Q: What does r²SCAN give for a neutral Na monovacancy in hexagonal sodium bismuthide (P6<sub>3</sub>/mmc) (24-atom simulation cell, Bi-rich chemical potentials)?
A: The E<sub>form</sub> is 0.4 eV.

Task: estimate the vdW-DF-cx result for lithium antimonate (LiSbO<sub>3</sub>) (R-3).
Answer: conduction-band effective mass 0.41 mₑ

Q: What does revPBE give for a Ti dopant on a Ga site (site 1 of 2) in GaAl<sub>2</sub>N<sub>3</sub> (Pm) (1-in-4 replacement) (remark: doubtful: it includes the strain energy of another functional's geometry)?
A: The substitution energy is -0.5 eV.

Q: What does PBEsol give for MnFe<sub>2</sub>Ni (P4mm)?
A: The average DOS within approximately ±0.4 eV of the Fermi level is 1.242 states/eV per atom, the spin polarization ratio near the Fermi energy is -3.89 % and the max. atomic spin moment m<sub>s</sub> is 2.587 μ_B.

Q: What does MACE-MPA-0 (machine-learned potential) give for Ag2In2Te3Se (Fmm2)?
A: The average volume per atom is 33 Å³ per atom.

Q: What does PBEsol give for a (010)-oriented surface of PtNiSi<sub>2</sub> (Pmn2<sub>1</sub>) (d<sub>slab</sub> = 10.8 Å)?
A: The WF is 4.9 eV.

Task: estimate the LDA result for a neutral Te-on-Se antisite (site 2 of 3) in Mo2Se3Te (Pmn21) (24-atom cell, from the pure elements) (remark: doubtful: it includes the strain energy of another functional's geometry).
Answer: E<sub>form</sub> 0.7 eV

Q: What does PBE+D3(BJ) give for ordered TiSnS<sub>2.5</sub>Te<sub>1.5</sub> (Pm) (remark: doubtful: the average over energy may be far from the value at the Fermi level itself, and can even change the other way)?
A: The average DOS within approximately ±0.4 eV of the Fermi level is 0.370 states/eV per atom.

Task: estimate the PBEsol result for KFeCl<sub>3</sub> (Pnma).
Answer: a-axis lattice constant 8.584 Å, lattice parameter b 3.661 Å, cell parameter along the c axis 14.19 Å, calculated density 2.998 g/cc, mean nearest-neighbour (NN) spacing 2.549 Å and shortest interatomic distance d<sub>min</sub> 2.359 Å
In the lab, KFeCl3 (Pnma) shows a = 8.715, b = 3.845, c = 14.15 Å (diffraction, on the paper's own axes).

Task: estimate the PBEsol result for a neutral P monovacancy in chalcopyrite magnesium germanium phosphide (32-atom simulation cell).
Answer: net magnetic moment of the simulation cell (spin only) 0.924 μ_B and max. atomic spin moment m<sub>s</sub> 0.099 μ_B

Task: estimate the LDA result for WMoSi4 (C2/m).
Answer: E<sub>form</sub> -0.5 eV atom⁻¹

Q: What does LDA give for CuIn4 (Ccce) (remark: doubtful: it includes the strain energy of another functional's geometry)?
A: The E<sub>form</sub> is 0.0 eV atom⁻¹.

Task: estimate the SevenNet-l3i5 (machine-learned potential) result for ilmenite-type magnesium metasilicate.
Answer: average volume per atom 9 Å³ per atom
Measurements on it find a volume of 8.75 Å³/atom (diffraction).

Task: estimate the PBEsol result for aluminum diboride (AlB<sub>2</sub>) (P6/mmm).
Answer: E<sub>form</sub> -0.1 eV atom⁻¹
Measurements on AlB2 (P6/mmm) find a formation enthalpy of -16 kcal/mol, or -0.231 eV/atom (298 K).

Q: What does rev-vdW-DF2 give for a two-dimensional (2D) nanosheet of GeTiO<sub>3</sub> (R-3) (2L)?
A: The cleavage energy E<sub>cl</sub> is 0.2 J/m2.

Q: What does HSE06@PBE give for a (010)-oriented surface of Mg<sub>3</sub>ZnCd<sub>2</sub>Te<sub>6</sub> (Cm) (d<sub>slab</sub> = 20.4 Å)?
A: The calculated electronic band gap is 2.3 eV.